Benchmark for stannite-type Cu2CoSiS4

### Lattice constant a
| source | value | notes |
|---|---|---|
| PBEsol | 5.113 Å | calculated |
| r2SCAN | 5.185 Å | calculated |
| expt. | 5.264 Å | diffraction |
| expt. | 5.269 Å | 295 K, powder XRD |
| expt. | 5.27 Å | stannite, 300 K |

### Density
| source | value | notes |
|---|---|---|
| r²SCAN+rVV10 | 4.09 g/cm³ | calculated |
| PBE | 4 g/cm³ | calculated |
| r2SCAN | 4.04 g/cm³ | calculated |
| PBEsol | 4.208 g/cm³ | calculated |
| expt. | 3.96 g/cm³ | tetragonal, calculated from X-ray cell |
| expt. | 3.9764 g/cm³ | tetragonal, calculated from X-ray cell |

### Volume
| source | value | notes |
|---|---|---|
| r2SCAN | 17.58 Å³/atom | calculated |
| PBEsol | 16.82 Å³/atom | calculated |
| SevenNet-0 (machine-learned potential) | 17.67 Å³/atom | calculated |
| MACE-MPA-0 (machine-learned potential) | 17.71 Å³/atom | calculated |
| PBE | 17.76 Å³/atom | calculated |
| r²SCAN+rVV10 | 17.38 Å³/atom | calculated |
| expt. | 17.87 Å³/atom | diffraction |